First-principles data

At the DFT (r2SCAN) level, orthorhombic In₂SnO₅ (indium tin oxide) (Pnma) shows a mass density of 7.07 g/cm³, a signed distance to the hull of all other phases (positive above) of 77 meV/atom and a crystal binding energy relative to isolated atoms of 4.56 eV per atom.
According to r2SCAN+U, a (100)-oriented surface of cubic spinel cadmium chromite (remark: with the H2O split) has an energy change upon H₂O adsorption on a metal or metalloid ion of -1.26 eV and an E_ads(H₂O) − E_ads(NH₃) on a metal or metalloid ion of 0.02 eV.
According to r2SCANh, Zn16Hf7OsO32 (C2/m) has a volume per atom of 12.6 Å3/atom.
According to r2SCAN+rVV10, orthorhombic Sr₂Au₃Cd₅ intermetallic (Cmc2₁) has a calculated band-gap energy of 0.00 eV.
At the G0W0@r2SCAN level, orthorhombic SrLaAl₃O₇ (strontium lanthanum aluminum oxide) (Cmm2) shows a calculated G0W0 band gap of 7.21 eV.
At the DFT (r2SCAN) level, orthorhombic ZnAu₂AlF₇ (zinc gold aluminum fluoride) (Imma) shows a mass density of 7.24 g/cm³, a signed distance to the hull of all other phases (positive above) of 203 meV/atom and a crystal binding energy relative to isolated atoms of 3.82 eV per atom.
According to r2SCAN+rVV10, FeCo4Al (P3m1) has a shear elastic modulus of 110 GPa and a Young's modulus of elasticity of 276 GPa.
At the DFT (r2SCAN) level, the (010) surface of Er2FeCo2 (Cmce) shows an electron work function of 3.00 eV.
At the r2SCAN+rVV10 level, PtGa15Ge4Sb8Te4 (Cm) shows a shear elastic modulus of 28 GPa and a Young's modulus of elasticity of 73 GPa.
According to DFT (r2SCAN), Sr2ZnN2 (I4/mmm) has a ΔHf of -0.72 eV per atom.
According to optB88-vdW, trigonal platinum ditelluride (P-3m1) has a volume per atom of 25.9 Å3/atom. In the lab, PtTe2 (P-3m1) shows a volume of 24.43 Å³/atom (diffraction).
At the DFT (r2SCAN) level, orthorhombic Ag₂ZnScF₇ (silver zinc scandium fluoride) (Imm2) shows a ΔHf of -2.67 eV per atom.